Simulation summary

| Crystal | Space group | System | Theory | Remark | Result | measured |
|---|---|---|---|---|---|---|
| Cd$_3$Sn$_3$STe$_5$ | Cm | - | PET-OMAD-S (machine-learned potential) | - | bulk modulus 44 GPa | - |
| O3-ScNaO$_2$ | - | +2.25% shear strain between [0001] and [1-100] | r2SCAN meta-GGA | - | median energy of the optical transitions 8.741 eV; energy relative to the unstrained cell 1.049 meV/atom; shear stress 1.311 GPa | - |
| Ag$_3$Nb$_4$ | P6/mmm | - | PET-MAD-S 1.6 (machine-learned potential) | without LO-TO splitting | highest zone-center phonon 296 cm-1 | - |
| Mo2V2STe7 | P3m1 | +1% uniaxial strain along [0001], other dimensions held | TASK | - | magnetic moment 0.18 μB/atom | - |
| PtNi$_3$Y$_4$ | P4/mmm | - | HSE06 hybrid DFT | doubtful: it includes the strain energy of another functional's geometry | formation energy -0.63 eV/atom | - |
| Ga$_2$InN$_2$Sb | P3m1 | - | r²SCAN+rVV10 | - | density 6.095 g/cm³; mean distance to the nearest neighbour 2.116 Å; lattice constant a 3.292 Å; mean distance from the Ga site to its first shell of neighbours 1.993 Å | - |
| GaInNa$_2$S$_4$ | Amm2 | - | HSE06 hybrid DFT | - | calculated band gap 2.67 eV | - |
| Co2Al2Cu3 | I4mm | - | HSE06 hybrid DFT | - | density of states within about 0.2 eV of the Fermi level 0.239 states/eV per atom; spin polarisation near the Fermi level -5.72 %; largest spin moment on one atom 1.931 μB | - |
| InBr | Cmcm | -4.5% biaxial strain in the (010) plane | DFT (PBEsol) | without LO-TO splitting | highest zone-center phonon 96 cm-1 | - |
| Hf$_3$Si$_3$N$_8$ | C2 | -0.5% biaxial strain in the (001) plane | PET-OMAD-S+D3(BJ) (machine-learned potential) | - | volume 11.2 Å³/atom | - |
| Hf2FeN | R3m | - | MACE-MPA-0 (machine-learned potential) | - | formation energy -0.83 eV/atom | - |
| SnNaF$_2$Br | P2$_1$/m | on the lattice of NaSnF2Cl | r²SCANh | - | calculated band gap 4.01 eV | - |
| GaInLu$_4$N$_2$ | P$\bar{6}$m2 | on the lattice of Y4InGaN2 | DFT (PBEsol) | - | calculated band gap 0.00 eV | - |
| Ni$_9$TiZrY | R3m | +2% biaxial strain in the (0001) plane, other dimensions held | HSE06 hybrid DFT | - | calculated band gap 0.00 eV | - |
| Al$_3$Co$_2$Ce | P6/mmm | - | DFT-LDA | - | formation energy -0.45 eV/atom | - |
| Rh$_4$HfLa$_2$Ge$_3$ | P$\bar{4}$m2 | +2% biaxial strain in the (100) plane | DFT (PBEsol) | - | density of states within about 0.2 eV of the Fermi level 0.533 states/eV per atom; energy relative to the unstrained cell 7.681 meV/atom; mean in-plane stress, positive in tension 3.271 GPa | - |
| NiBaCl$_6$ | R$\bar{3}$m | - | BEEF-vdW | - | onset of strong absorption (10 per μm) 0.851 eV; reflectance at 589 nm 6.710 %; refractive index at 589 nm 1.292; extinction coefficient at 589 nm 0.535; refractive index at 193 nm 2.045; extinction coefficient at 193 nm 0.388 | - |
| ZrPbF$_6$ | Cmme | - | WC | - | hole mass (harmonic mean over directions) 0.898 m_e | - |
| Cu$_5$Ag$_2$ | R$\bar{3}$m | - | HSE06 hybrid DFT | - | calculated band gap 0.00 eV | - |
| Sn | P6/mmm | - | rSCAN | - | volume 27.5 Å³/atom | Sn (I41/amd): volume 27.05 Å³/atom (diffraction) |
| MoNa$_2$F$_6$ | P$\bar{3}$1m | - | PBEsol+DMFT | - | calculated band gap 0.67 eV | - |
| Co2Ag2Cu3 | R3m | - | TM | doubtful: it includes the strain energy of another functional's geometry | formation energy 0.24 eV/atom | - |
| Nb$_2$Ca$_2$O$_7$ | C2/m | +2% biaxial strain in the (001) plane | r2SCAN meta-GGA | doubtful | electron effective mass 2.28 m_e | - |
| SrBaCl$_4$ | P4/mmm | - | HSE06 hybrid DFT | - | bulk modulus 33 GPa | - |